DFT results

HSE06 hybrid DFT predicts that KTlF2 (space group Fm-3m) has a calculated least direct gap of 6.02 eV.

HSE06 hybrid DFT gives Ce2ON2 (space group P-3m1) a calculated band gap of 2.12 eV.

r2SCAN+rVV10 predicts that LiBiSb2 (space group P4/mmm) has a width of the clear window above the lowest plasmon of 0.00 eV, a width of the hyperbolic range of photon energy of 0.12 eV, a chroma C* of 0.00, a lightness L* of 97, a redness a* of 0.00 and a yellowness b* of 0.00.

HSE06 hybrid DFT gives TlBaScBr6 (space group P-1) a calculated band gap of 4.07 eV.

DFT (PBE) gives MoIrB (space group P-62m) a net magnetic moment of 0.00 μB/atom.

PBEsol, for the best-conducting or the mean polarisation predicts that Ni2SiP3 (space group P21) (wavelength: 633, thickness: 10) (remark: above a zero of ε1 at 0.91 eV that is too damped to count) has an energy of the lowest plasmon for the best-conducting or the mean polarisation of 20.95 eV.

optB86b-vdW predicts that Hf2Zr2B2Cl3 (space group R3m) has a calculated band gap of 0.00 eV.

r2SCAN+rVV10, for the best-conducting or the mean polarisation gives RbKI3 (space group Cm) a photon energy at which transitions between bands give an ε2 of 1 for the best-conducting or the mean polarisation of 5.15 eV and an energy of the lowest plasmon for the best-conducting or the mean polarisation of 3.10 eV.

DFT (PBEsol) gives K2TlSbS3 (space group P213) a net magnetic moment of 0.00 μB/atom.

r2SCAN meta-GGA predicts that LiBiO2 (space group Pmn21) has a mean electron effective mass of 0.35 m_e.

optB86b-vdW predicts that wurtzite CdS (space group P63mc) has a density of 4.74 g/cm³. As measured, it has a density of 4.82 g/cm³ (greenockite, hexagonal).

r2SCAN meta-GGA gives MgCu2Ga (space group Fm-3m) a width of the hyperbolic range of photon energy of 0.00 eV, a chroma C* of 10, a lightness L* of 80, a redness a* of -7, a yellowness b* of -8 and a least plasma energy over polarisations of 7.94 eV.

r2SCAN, from the optical spectrum predicts that O3-NaTiS2 has a plasma energy of the free electrons of 1.66 eV.

an optimally tuned hybrid (PBE-based, with a spin-orbit correction) gives K3Cu3P2 (space group R-3m) a calculated excess of the least direct gap over the band gap, by the optimally tuned hybrid of 0.03 eV.

r2SCAN+rVV10 gives InNbO3 (space group R-3) a hole mass in the heaviest direction of 1.80 mₑ, a holes' distance to the next band at their edge of 3.00 eV, an electrons' least distance to the next band, among the states near their edge of 0.09 eV, a holes' least distance to the next band, among the states near their edge of 2.94 eV and a mean hole mass within the layers of 0.45 mₑ.

r2SCAN meta-GGA gives Li3FeMoO5 (space group P1) a calculated least direct gap of 0.81 eV.

r2SCAN+rVV10 gives Rb2PtAs2 (space group Cmcm) a formation energy of -0.60 eV/atom.

HSE06 hybrid DFT gives Cu2GeS3 (space group Cmc21) a volume of 18.7 Å³/atom.

r2SCAN, harmonic gives La3YI2O12Cl2 (space group P21212) (element: I) a root-mean-square displacement of I along one axis at 298 K by r2SCAN of 0.064 Å.

r2SCAN+D3 gives tellurobismuthite (Bi2Te3) a volume of 35.0 Å³/atom. When it is measured, the volume is 33.87 Å³/atom (diffraction).

r2SCAN, from the optical spectrum predicts that ZrCl3 (space group P63/mcm) has a plasma energy of the free electrons of 2.77 eV.

r2SCAN meta-GGA predicts that PdIBr (space group P21/c) has a mean electron effective mass of 0.98 m_e.

r2SCAN, for the best-conducting or the mean polarisation predicts that AuCu3-type YPd3 has a photon energy at which transitions between bands give an ε2 of 1 for the best-conducting or the mean polarisation of 0.93 eV and an energy of the lowest plasmon for the best-conducting or the mean polarisation of 0.95 eV.

r2SCAN meta-GGA gives Na2TlAgBr4 (space group P4/mmm) a density of 4.82 g/cm³, an energy above competing phases of 84 meV/atom and a cohesive energy of 2.74 eV/atom.